DFT results

Formula & Symmetry & Case & Functional & Remark & Result & experiment \\
\hline
TiNH & F-43m & - & rev-vdW-DF2 & without LO-TO splitting & highest zone-center phonon 1125 cm⁻¹ & - \\
In3BN2P2 & P-4m2 & - & r2SCAN meta-GGA & - & formation energy -0.03 eV per atom & - \\
ZnTiF6 & C2/m & - & DFT (PBEsol) & - & formation energy -3.01 eV per atom & - \\
Cu4 Sc1 Ti1 Zr6 & I4mm, No. 107 & (001) in-plane biaxial strain of +2.4% & HSE06 hybrid DFT & - & calculated band gap 0.00 eV & - \\
Ga1 In1 O3 & Pcca, No. 54 & lattice parameters set to BiGaO3 values & HSE06 hybrid DFT & - & calculated band gap 2.30 eV & unstrained Ga1 In1 O3 (β-Ga2O3 type, C2/m): band gap = 3.3 eV (approximate) \\
WTi3N4 & Pmm2 & - & LDA+SOC & - & magnetic moment 0.00 μB per atom & - \\
Cu1 Mg1 Pt1 Ti1 & F-43m, No. 216 & - & DFT (PBEsol) & - & volume 14.8 Å³ per atom & - \\
Bi1 Rh1 S1 & P213, No. 198 & - & SCAN & - & formation energy -0.48 eV per atom & - \\
Co1 W2 & Fmmm, No. 69 & - & r2SCAN meta-GGA & - & formation energy 0.20 eV per atom & - \\
barium metaniobate (BaNb2O6) & C2/m, No. 12 & - & DFT-LDA & - & calculated smallest direct gap 3.551 eV & BaNb2O6 (C2221): band gap = 3.77 eV (powder, diffuse reflectance) \\
Ba1 Pt1 Zn1 & P63/mmc, No. 194 & - & DFT (PBEsol) & - & phonon-limited resistivity at 300 K 17.5 μΩ cm & - \\
Cd1 Mg1 S1 Se1 & P1, No. 1 & - & DFT (PBEsol) & - & static dielectric constant 10.0 & - \\